First-principles data

[PBEsol+DMFT] MoCo₅Al₂ intermetallic (R-3m, rhombohedral): theoretical electronic band gap = 0.00 eV
[HSE06] 8H-SiC, +1.8% shear strain between [11-20] and [1-100]: theoretical electronic band gap = 2.53 eV; vs experimental value: unstrained SiC (8H, P63mc): band gap = 2.86 eV (indirect, exciton gap)
[r2SCAN+D3(BJ)] RuBi₄Br₂ (ruthenium bismuth bromide) (I4/m, tetragonal): theoretical electronic band gap = 0.73 eV
[v2-sregTM] cinnabar CdTe (P3121), +3% shear strain between [11-20] and [1-100]: theoretical electronic band gap = 0.63 eV; vs experimental value: unstrained CdTe (cubic, F-43m): band gap = 1.45 eV
[HSE03] BaLi₄Sb₂ (barium lithium antimonide) (R-3m, rhombohedral), +6.75% shear strain between [0001] and [11-20]: theoretical electronic band gap = 0.75 eV
[HSE06] TiNbW2Al12 (Pmmm), +1% uniaxial strain along [100]: theoretical electronic band gap = 0.00 eV
[OFR2] TaCo₅Al₄ intermetallic (P4/mmm, tetragonal), at 6 GPa: theoretical electronic band gap = 0.00 eV
[HSE06] rock-salt GaTe (Fm-3m), +1% uniaxial strain along [110], other dimensions held: theoretical electronic band gap = 0.00 eV; vs experimental value: unstrained GaTe (C2/m): band gap = 1.69 eV
[HSE06@PBE] scheelite-type CaMoO₄: theoretical electronic band gap = 5.23 eV; vs experimental value: band gap = 3.87 eV (powder, optical band gap)
[HSE06] CO2 (Fm-3m), at 6 GPa: theoretical electronic band gap = 0.00 eV
[GAM] Cd₅ZnS₄Te₂ (P3m1, trigonal) (remark: doubtful: so small a gap may close between the k-points): theoretical electronic band gap = 0.02 eV
[LDA] Mg₆NiGa₂ intermetallic (P-62m, hexagonal): theoretical electronic band gap = 0.00 eV